DFT results

MgFeO2 [P4/mmm]
functional: MACE-MPA-0 (machine-learned potential)
θ_D^el: 505.4 K

triclinic Ag2Mo2O7
functional: GGA-PBEsol
θ_D^el: 235.7 K

TlHBr2 [I4/mcm]
functional: GGA-PBEsol
θ_D^el: 125.6 K

Mn16SnGe [C2/m]
functional: GGA-PBEsol
θ_D^el: 528.3 K

HfIrSi [Pnma]
functional: vdW-DF2
θ_D^el: 341.7 K
experimental value: Debye temperature = 323 K (orthorhombic Co2Si-type, ceramic, calorimetric, low-temperature heat capacity)

TiTaCu5Pt [Pmm2]
functional: r²SCAN
θ_D^el: 280.9 K

VAu3 [Pm-3m], on the lattice of VPt3
functional: DFT-LDA
remark: doubtful
θ_D^el: 178.9 K

CdHg2Zn2Se5 [R3m], 12% unlike-species pairs, R3m ordering
functional: Stillinger-Weber (force field)
θ_D^el: 214.6 K

Ba4SrO5 [I4/m]
functional: GGA-PBEsol
θ_D^el: 316.0 K

Zr3SnN [Cmcm]
functional: GGA-PBEsol
θ_D^el: 387.9 K

LiBGeS4 [I-4]
functional: GGA-PBEsol
θ_D^el: 356.8 K

ordered Mg0.6Hg0.4Se [I-4m2]
functional: r²SCAN
θ_D^el: 193.8 K

Au2AlGaO4 [R-3m]
functional: r²SCAN
θ_D^el: 386.1 K

CdSnCl6 [R-3]
functional: GGA-PBEsol
θ_D^el: 223.8 K

LaIrGe2 [Cmcm]
functional: GGA-PBEsol
θ_D^el: 262.0 K

HfTi2GeO8 [Cmmm]
functional: GGA-PBEsol
θ_D^el: 645.0 K